Computed values

Co2 In1 Ti1 (Fm-3m, no. 225) was studied in DFT-r2SCAN (remark: doubtful), where its theoretical density equals 8.411 g/cm^3, its average distance from each atom to its closest neighbor equals 2.620 Å, its cell length a equals 6.051 Å and its average distance from the Ti site to its 8 nearest neighbors equals 2.620 Å.

Within r2SCAN+D3(BJ), Hf1 S1 Se5 Ti2 (P3m1, no. 156) is found to have a theoretical density of 5.743 g/cm^3, an average distance from each atom to its closest neighbor of 2.560 Å, a cell length a of 3.593 Å, a lattice parameter c of 18.14 Å and an average distance from the Ti site to its 6 nearest neighbors of 2.559 Å.

KNaS (P4/nmm) was studied in DFT-HSE06, where its theoretical density equals 1.849 g/cm^3, its average distance from each atom to its closest neighbor equals 2.980 Å, its cell length a equals 4.922 Å, its lattice parameter c equals 6.978 Å and its average distance from the Na site to its 3 nearest neighbors equals 2.895 Å.

Li1 Pt2 Y1 (I4/mmm, no. 139) was studied in DFT-r2SCAN, where its theoretical density equals 11.49 g/cm^3, its average distance from each atom to its closest neighbor equals 2.858 Å, its cell length a equals 4.354 Å, its lattice parameter c equals 7.407 Å and its average distance from the Li site to its 12 nearest neighbors equals 2.932 Å.

As measured, unstrained CdO (rock-salt, Fm-3m) has a density of 8.15 g/cm³. Within DFT-r2SCAN, CdO (Fm-3m) (+1.2% biaxial strain in the (001) plane) is found to have a theoretical density of 8.087 g/cm^3, an average distance from each atom to its closest neighbor of 2.325 Å, a shortest O–X distance (X in the first shell) of 2.325 Å, a maximum first-shell bond length around oxygen of 2.381 Å and a strain perpendicular to the (001) plane of -1.185 %.

As measured, Pb1 S2 Sn1 (teallite, Pnma) has a density of 6.36 g/cm³ (measured on mineral). Within DFT-HSE06, Pb1 S2 Sn1 (R3m, no. 160) is found to have a theoretical density of 5.994 g/cm^3, an average distance from each atom to its closest neighbor of 2.753 Å, a cell length a of 4.052 Å, a lattice parameter c of 22.80 Å and a mean first-shell distance at the S site of 2.902 Å.

Within DFT-HSE06, Cd1 P1 Rb1 (P63/mmc, no. 194) is found to have a theoretical density of 4.161 g/cm^3, an average distance from each atom to its closest neighbor of 2.940 Å, a cell length a of 4.423 Å, a lattice parameter c of 10.78 Å and an average distance from the Rb site to its 12 nearest neighbors of 3.713 Å.

Within DFT-PBEsol, NiCo2Si3 (P4/mmm) is found to have a theoretical density of 6.840 g/cm^3, an average distance from each atom to its closest neighbor of 2.387 Å, a cell length a of 2.783 Å, a lattice parameter c of 8.176 Å and an average distance from the Ni site to its 14 nearest neighbors of 2.568 Å.

F6 In1 K2 Na1 (Fm-3m, no. 225) was studied in DFT-HSE06, where its theoretical density equals 3.416 g/cm^3, its average distance from each atom to its closest neighbor equals 2.283 Å, its cell length a equals 8.625 Å and its average distance from K to its 12 nearest neighbors equals 3.051 Å.

Cs2AgAuTiS4 (C222) was studied in DFT-r2SCAN, where its theoretical density equals 4.941 g/cm^3, its average distance from each atom to its closest neighbor equals 2.623 Å, its cell length a equals 5.942 Å, its lattice constant b equals 13.90 Å, its lattice parameter c equals 6.075 Å and its average distance from Ag to its 4 nearest neighbors equals 2.565 Å.

Within DFT-r2SCAN, Au2InGaS4 (I-4) is found to have a theoretical density of 6.484 g/cm^3, an average distance from each atom to its closest neighbor of 2.375 Å, a cell length a of 5.721 Å, a lattice parameter c of 11.06 Å and an average distance from the Au site to its 4 nearest neighbors of 2.513 Å.

Within DFT-r2SCAN, Cr1 Ni5 (Cmmm, no. 65) is found to have a theoretical density of 8.823 g/cm^3, an average distance from each atom to its closest neighbor of 2.466 Å, a cell length a of 3.506 Å, a lattice constant b of 10.52 Å, a lattice parameter c of 3.526 Å and an average distance from the Ni site to its 12 nearest neighbors of 2.483 Å.

Bi1 Rb1 Se2 (R-3m, no. 166) was studied in DFT-PBEsol, where its theoretical density equals 5.987 g/cm^3, its average distance from each atom to its closest neighbor equals 3.067 Å, its cell length a equals 4.273 Å, its lattice parameter c equals 23.80 Å and its average distance from the Se site to its 3 nearest neighbors equals 2.956 Å.

Within DFT-r2SCAN, V2GeSn (Pmm2) is found to have a theoretical density of 6.302 g/cm^3, an average distance from each atom to its closest neighbor of 2.603 Å, a cell length a of 2.985 Å, a lattice constant b of 4.249 Å, a lattice parameter c of 12.18 Å and an average distance from the V site to its 4 nearest neighbors of 2.529 Å.

As measured, AgAlO2 (P63/mmc) has a = 2.896, c = 12.219 Å (structure determination). 2H-AgAlO2 was studied in DFT-r2SCAN, where its theoretical density equals 6.298 g/cm^3, its average distance from each atom to its closest neighbor equals 1.965 Å, its cell length a equals 2.880 Å, its lattice parameter c equals 12.25 Å and its d_min(Ag–any atom) equals 2.110 Å.

Mn1 Ti2 V3 (R-3m, no. 166) was studied in DFT-r2SCAN, where its theoretical density equals 5.938 g/cm^3, its average distance from each atom to its closest neighbor equals 2.517 Å, its cell length a equals 5.099 Å, its lattice parameter c equals 11.31 Å and its average distance from the Ti site to its 16 nearest neighbors equals 2.929 Å.

In the lab, BaCO3 (witherite, Pnma) shows a density of 4.308 g/cm³ (calculated from unit cell). BaCO3 (R32) was studied in DFT-HSE06, where its theoretical density equals 3.846 g/cm^3, its average distance from each atom to its closest neighbor equals 1.569 Å, its cell length a equals 5.379 Å, its lattice parameter c equals 10.20 Å and its average distance from the Ba site to its 6 nearest neighbors equals 2.696 Å.

Al2 N5 Sc3 (R-3m, no. 166) was studied in DFT-r2SCAN, where its theoretical density equals 4.244 g/cm^3, its average distance from each atom to its closest neighbor equals 2.143 Å, its cell length a equals 3.067 Å, its lattice parameter c equals 37.30 Å and its average distance from the Al site to its 6 nearest neighbors equals 2.100 Å.

In the lab, Au2 Hf1 (I4/mmm) shows a = 3.52 Å (MoSi2 type). Within DFT-r2SCAN, Au2 Hf1 (I4/mmm, no. 139) is found to have a theoretical density of 17.27 g/cm^3, an average distance from each atom to its closest neighbor of 2.897 Å, a cell length a of 3.554 Å, a lattice parameter c of 8.713 Å and an average distance from the Hf site to its 10 nearest neighbors of 2.904 Å.

Ca2 P2 Pd1 Zn1 (P-6m2, no. 187) was studied in DFT-r2SCAN, where its theoretical density equals 4.323 g/cm^3, its average distance from each atom to its closest neighbor equals 2.580 Å, its cell length a equals 4.084 Å, its lattice parameter c equals 8.349 Å and its average distance from the Zn site to its 3 nearest neighbors equals 2.358 Å.

Within DFT-HSE06, CaInFeF6 (P3m1) is found to have a theoretical density of 3.962 g/cm^3, an average distance from each atom to its closest neighbor of 2.037 Å, a cell length a of 5.772 Å and a lattice parameter c of 4.717 Å.

In the lab, Au1 Ge1 Y1 (P63mc) shows a = 4.41, c = 7.309 Å (diffraction). Within DFT-r2SCAN, Au1 Ge1 Y1 (P63mc, no. 186) is found to have a theoretical density of 9.483 g/cm^3, an average distance from each atom to its closest neighbor of 2.737 Å, a cell length a of 4.423 Å, a lattice parameter c of 7.412 Å and an average distance from the Ge site to its 3 nearest neighbors of 2.614 Å.

Ca2 Ga1 Sc3 Te8 (Pm, no. 6) was studied in DFT-r2SCAN, where its theoretical density equals 4.634 g/cm^3, its average distance from each atom to its closest neighbor equals 2.801 Å, its cell length a equals 6.000 Å, its lattice constant b equals 11.71 Å, its lattice parameter c equals 7.254 Å and its conventional unit cell angle β equals 113.3 °.

Within DFT-r2SCAN, Nb3 V2 Zr1 (Imm2, no. 44) is found to have a theoretical density of 7.520 g/cm^3, an average distance from each atom to its closest neighbor of 2.703 Å, a cell length a of 4.521 Å, a lattice constant b of 13.94 Å, a lattice parameter c of 6.612 Å and an average distance from V to its 8 nearest neighbors of 2.787 Å.

Pt2 Re1 (Cmcm, no. 63) was studied in DFT-r2SCAN, where its theoretical density equals 21.38 g/cm^3, its average distance from each atom to its closest neighbor equals 2.685 Å, its cell length a equals 8.252 Å, its lattice constant b equals 4.789 Å, its lattice parameter c equals 4.530 Å and its average distance from the Pt site to its 12 nearest neighbors equals 2.770 Å.

Within DFT-r2SCAN, B4 Ca2 N1 Ni4 O1 (Cmmm, no. 65) is found to have a theoretical density of 5.150 g/cm^3, an average distance from each atom to its closest neighbor of 1.823 Å, a cell length a of 4.902 Å, a lattice constant b of 10.42 Å, a lattice parameter c of 4.900 Å and an average distance from the Ni site to its 4 nearest neighbors of 2.076 Å.

Within DFT-r2SCAN, Cd2 Na4 S2 Se1 Te1 (Cm, no. 8) is found to have a theoretical density of 3.890 g/cm^3, an average distance from each atom to its closest neighbor of 2.699 Å, a cell length a of 16.18 Å, a lattice constant b of 4.520 Å, a lattice parameter c of 7.826 Å and a conventional unit cell angle β of 118.8 °.

C3 Ge2 (C2/m, no. 12) was studied in DFT-HSE06, where its theoretical density equals 5.620 g/cm^3, its average distance from each atom to its closest neighbor equals 1.760 Å, its cell length a equals 15.74 Å, its lattice constant b equals 3.114 Å, its lattice parameter c equals 4.552 Å and its conventional unit cell angle β equals 106.2 °.

Within DFT-r2SCAN, Ba1 Hg1 O2 (P63/mmc, no. 194) is found to have a theoretical density of 6.420 g/cm^3, an average distance from each atom to its closest neighbor of 2.161 Å, a cell length a of 4.122 Å, a lattice parameter c of 13.01 Å and an average distance from the Ba site to its 6 nearest neighbors of 2.697 Å.

Ga1 In2 N4 Sc1 (C2/m, no. 12) was studied in DFT-r2SCAN, where its theoretical density equals 7.157 g/cm^3, its average distance from each atom to its closest neighbor equals 2.218 Å, its cell length a equals 10.60 Å, its lattice constant b equals 3.203 Å, its lattice parameter c equals 5.554 Å and its conventional unit cell angle β equals 99.75 °.

Ag2 Sn1 (C2/c, no. 15) was studied in DFT-PBEsol, where its theoretical density equals 9.705 g/cm^3, its average distance from each atom to its closest neighbor equals 2.911 Å, its cell length a equals 8.879 Å, its lattice constant b equals 5.078 Å, its lattice parameter c equals 6.089 Å and its conventional unit cell angle β equals 123.5 °.

Within DFT-r2SCAN, Al1 As2 Bi2 Ga3 (P3m1, no. 156) is found to have a theoretical density of 6.137 g/cm^3, an average distance from each atom to its closest neighbor of 2.555 Å, a cell length a of 4.234 Å, a lattice parameter c of 14.01 Å and an average distance from the Bi site to its 4 nearest neighbors of 2.681 Å.